| compound | space group | case | functional | result | measured |
|---|---|---|---|---|---|
| AlSe | - | sheet | r²SCAN | EA 3.39 eV | - |
| GaNO4 | #152 | - | WC | calculated direct gap E_g,dir 4.371 eV | - |
| rhombohedral BiFeO3 | - | - | GGA-PBEsol | unit-cell parameter a 5.545 Å; unit cell dimension c 13.63 Å; calculated density 8.586 g/cm³; average nearest-neighbor distance ⟨d_NN⟩ 2.011 Å; minimum first-shell distance around Fe 1.936 Å; maximum distance from Fe to its first-shell neighbors 2.109 Å | a = 5.578, c = 13.865 Å (powder XRD), density 8.331 g/cm³ (perovskite, from unit-cell volume) |
| HfSi4Ti | #38 | uniaxial [100] strain of +2.4% | GGA-PBEsol | maximum distance from Si to its first-shell neighbors 2.773 Å; strain averaged over the two transverse directions -0.632 % | - |
| S3TeZn4 | #8 | (001) plane strained biaxially by -1% | Stillinger-Weber (force field) | volume per atom 22.0 Å³/atom | - |
| GaInNSb | #160 | - | GGA-PBE | near-Fermi-level density of states (DOS, window half-width ≈ 0.2 eV) 0.239 states/eV per atom | - |
| BiBr8Nb | #12 | (001) plane strained biaxially by +1.5% | HSE06@PBE | calculated direct gap E_g,dir 1.392 eV | - |
| OZn | - | uniaxial [0001] strain of +3% | GGA-PBEsol | volume per atom 11.9 Å³/atom | unstrained OZn (P63mc): volume 11.80 Å³/atom (diffraction) |
| InN3P2 | #8 | - | RPBE | calculated direct gap E_g,dir 0.692 eV | - |
| CdHgS4Zn2 | #8 | (100) plane strained biaxially by -3% | GGA-PBEsol | unit-cell parameter a 13.57 Å; unit-cell edge length b 3.831 Å; unit cell dimension c 6.626 Å; calculated density 5.589 g/cm³; average nearest-neighbor distance ⟨d_NN⟩ 2.350 Å; minimum first-shell distance around Hg 2.477 Å | - |
| B2NP | #160 | - | PET-OMat-S (machine-learned potential) | lowest optical-branch frequency at the BZ center (negative for an imaginary mode) 296.1 cm⁻¹ | - |
| cotunnite HfO2 | - | (010) plane strained biaxially by -1% | GGA-PBE | unit-cell parameter a 5.498 Å; unit-cell edge length b 3.361 Å; unit cell dimension c 6.439 Å; calculated density 11.75 g/cm³; average nearest-neighbor distance ⟨d_NN⟩ 2.129 Å; minimum first-shell distance around Hf 2.128 Å | unstrained HfO2 (phase not stated): density 10.1 g/cm³ |
| GaInO4Zn | #160 | uniaxial [1-100] strain of +0.75% | GGA-PBE | unit-cell parameter a 3.377 Å; unit cell dimension c 26.09 Å; calculated density 6.099 g/cm³; average nearest-neighbor distance ⟨d_NN⟩ 2.012 Å; minimum first-shell distance around Zn 2.002 Å; maximum distance from Zn to its first-shell neighbors 2.027 Å | GaInO4Zn (amorphous): density 5.9 g/cm³ (film, X-ray reflectivity) |
| Y2CH2 | I-4m2 | - | r²SCAN | E_form -0.34 eV per atom | - |
| AgO3Ta | #63 | - | GGA-PBEsol | volume per atom 16.9 Å³/atom | AgO3Ta (R3c): volume 12.10 Å³/atom (diffraction) |
| Al2Ga2N3P | #25 | - | MS2 | volume per atom 12.7 Å³/atom | - |